First-principles data

Calculations on FeNbO4 (C2/m, no. 12) with r2SCAN+U yield a magnetization M of 0.00 μB/atom.

With r²SCAN, we obtain for Li3MoAl2 (P4/nmm) (no spin) an E_f of -0.06 eV atom⁻¹.

With r²SCAN, we obtain for NaPt2P (P4/nmm, no. 129) a magnetization M of 0.00 μB/atom.

Calculations on NaPF6 (R3, no. 146) with r²SCAN yield an E_f of -2.96 eV atom⁻¹.

Calculations on VO (Pmmn) (double counting: following, kelvin: 600) with PBEsol+DMFT at 600 K, paramagnetic yield a calculated paramagnetic-phase band gap from dynamical mean-field theory of 2.3 eV, a largest PM-state long-lived site magnetic moment along one axis calculated with DMFT of 2.9 μ_B and a maximum root-mean-square z component of the instantaneous local moment in DMFT of 2.94 μ_B.

Calculations on CsFe3O4 (P-42c) with r2SCAN+U yield a highest magnetic moment on any atom of 3.70 μ_B, a net magnetization of 0.21 T and an energy of the lowest non-ferromagnetic order relative to the ferromagnetic state of -154 meV per magnetic atom.

With optB86b-vdW, we obtain for BaPbSb2 (P4/mmm) a calculated density of 7.75 g/cm³ and an electronic DOS g(EF) of 0.611 per eV per atom.

Calculations on vacancy-ordered double perovskite Cs2HfBr6 with DD-r2SCANH with spin-orbit coupling yield a calculated VBM–CBM gap of 5.61 eV.

Calculations on MnO2 (Fd-3m) with GGA-PBE yield a highest magnetic moment on any atom of 2.38 μ_B, a net magnetization of 0.00 T and an energy of the lowest non-ferromagnetic order relative to the ferromagnetic state of -29 meV per magnetic atom. Experimentally, MnO2 (P42/mnm) has an ordered moment of 2.34 μB (for Mn).

Calculations on InSeI (R3m, no. 160) with HSE yield a calculated VBM–CBM gap of 1.07 eV.

With r²SCAN, we obtain for GdMg3N3 (P63/mmc) a V/N of 13.4 Å3/atom.

With r2SCAN+U+rVV10, we obtain for MnBr2 (P-31m, no. 162) a calculated density of 4.60 g/cm³ and an energy relative to competing phases of 49 meV atom⁻¹. Measurements on MnBr2 (CdI2 type, P-3m1) find a density of 4.385 g/cm³ (298 K, pycnometry in toluene).

With r2SCAN+U, we obtain for AgFeF4 (Cmcm, no. 63) a calculated density of 4.83 g/cm³ and an energy relative to competing phases of 11 meV atom⁻¹.

With HSE, we obtain for Pb(OH)2 (Pna2_1, no. 33) a calculated minimum vertical gap between the valence and conduction bands of 4.77 eV.

With r²SCAN, we obtain for LiCuMnS2 (Pccm, no. 49) a highest magnetic moment on any atom of 3.98 μ_B, a net magnetization of 0.00 T and an energy of the lowest non-ferromagnetic order relative to the ferromagnetic state of -246 meV per magnetic atom.

With HSE, we obtain for K2B2S3O13 (R32) a calculated VBM–CBM gap of 7.52 eV.